According to v2-sregTM, Mg3PbSe2Te2 in Fmm2 has a computed smallest direct gap of 2.007 eV.
At the QSGW level, rhombohedral ZrSc2PbO6 in R32, no. 155 shows a computed smallest direct gap of 4.442 eV.
According to M06-SX, Mg2SnZnO4 in P2/m (at 4 GPa) has a computed smallest direct gap of 2.315 eV.
At the HSEsol level, cubic Xe in Im-3m, no. 229 shows a computed smallest direct gap of 7.319 eV. In experiments on Xe (Fm-3m), the band gap is 9.3 eV (exciton series limit in absorption and reflection).
At the hybrid DFT (HSE06) level, orthorhombic CdRb2Si in Cmcm, no. 63 shows a computed smallest direct gap of 0.717 eV.
At the evGW0@r2SCAN level, cubic MoF6 in Im-3m, no. 229 (at 6 GPa) shows a computed smallest direct gap of 8.814 eV.
According to HSE06+D3(BJ), ScHSSe in Cmc21 (+3% biaxial strain in the (010) plane) has a computed smallest direct gap of 2.486 eV, a harmonic average of the effective mass of holes over crystal directions of 0.683 m0 and a median optical excitation energy of 6.030 eV.
At the DFT (r2SCAN) level, triclinic C18H10F6 in P-1, no. 2 (at 6 GPa) shows a computed smallest direct gap of 1.057 eV.
According to MGGAC, RbBrF2 in R-3m has a computed smallest direct gap of 4.194 eV.
At the hybrid DFT (HSE06) level, cubic ZnCdRb2F6 in Fm-3m, no. 225 shows a computed smallest direct gap of 5.563 eV.
According to DFT (r2SCAN), orthorhombic AlIn5P5Sb in Pmm2, no. 25 (-2% uniaxial strain along [100]) has a computed smallest direct gap of 0.614 eV.
At the hybrid DFT (HSE06) level, monoclinic BiS2 in C2/m, no. 12 (at 4 GPa) shows a computed smallest direct gap of 1.901 eV.
At the evGW0@r2SCAN level, HgSb2SeSCl2 in Cm (-2% biaxial strain in the (100) plane) shows a computed smallest direct gap of 2.375 eV.
According to B3LYP, orthorhombic Bi2CaSr2 in Cmc2_1, no. 36 has a computed smallest direct gap of 1.269 eV.
According to CAM-B3LYP, orthorhombic BeMg2S2Te in Cmc2_1, no. 36 has a computed smallest direct gap of 6.770 eV.
According to hybrid DFT (HSE06), 3R-AlCuO2 has a computed smallest direct gap of 4.021 eV.
At the hybrid DFT (HSE06) level, rhombohedral TaCu3S3Te in R3m, no. 160 (-2% uniaxial strain along [1-100]) shows a computed smallest direct gap of 3.084 eV, a harmonic average of the effective mass of holes over crystal directions of 0.596 m0, an energy difference ΔE with respect to the unstrained lattice of 1.737 meV/atom and a uniaxial stress σ (positive in tension) of -1.012 GPa.
According to LC-ωPBE, monoclinic SiSSe in P2_1/c, no. 14 (+1% uniaxial strain along [001]) has a computed smallest direct gap of 8.964 eV and a median optical excitation energy of 13.03 eV.
According to DFT-PBEsol, tetragonal CrV4Te4 in I4/m, no. 87 (remark: doubtful: the gap is so narrow that the bands may be crossed or inverted) has a computed smallest direct gap of 0.268 eV.
According to hybrid DFT (HSE06), HfSn2GeO8 in Cmmm has a computed smallest direct gap of 3.659 eV.
According to M05-2X, orthorhombic Al4Se4TeS in Pmm2, no. 25 (-3% biaxial strain in the (100) plane) has a computed smallest direct gap of 5.447 eV.
According to DFT-PBEsol, Sc4GaN5 in I-4m2 has a computed smallest direct gap of 2.266 eV.
According to hybrid DFT (HSE06), hexagonal Ga2SrAs2 in P6_3/mmc, no. 194 has a computed smallest direct gap of 0.369 eV.
According to TPSSh, orthorhombic SnAg2S2Te in Cmc2_1, no. 36 has a computed smallest direct gap of 1.000 eV.